triclinic CaGdTh(PO4)3 (space group P1) by r2SCAN meta-GGA -> volume 12 Å³/atom
Bi8Te9 (space group R-3m) by r2SCAN+rVV10 -> volume 35 Å³/atom; vs experiment: volume 34.02 Å³/atom (diffraction)
triclinic Zn8Ti7TcN16 (space group P1) by r2SCAN meta-GGA -> volume 12 Å³/atom
perovskite SrTaO2N by r2SCAN meta-GGA -> volume 13 Å³/atom
AuInO2 (space group R-3m) by r2SCAN meta-GGA -> volume 15 Å³/atom
orthorhombic Ti5Co6Al (space group Immm) by r2SCAN meta-GGA -> volume 13 Å³/atom
triclinic HfMnSi2 (space group P1), no spin by r2SCAN meta-GGA -> volume 14 Å³/atom
Sn2Ta2O7 (space group Cmc21) by HSE06 hybrid DFT -> volume 14 Å³/atom; vs experiment: Sn2Ta2O7 (Fd-3m): volume 13.04 Å³/atom (diffraction)
Fe8Ir (space group I4/mmm) by r2SCAN meta-GGA -> volume 12 Å³/atom
trigonal MgCd4O5 (space group P3m1) by r2SCAN+rVV10 -> volume 15 Å³/atom
cubic Nb6Co16Ge7 (space group Fm-3m) by r2SCAN meta-GGA -> volume 13 Å³/atom
monoclinic NbIrMoS7 (space group C2/m), no spin by r2SCAN+D4 -> volume 18 Å³/atom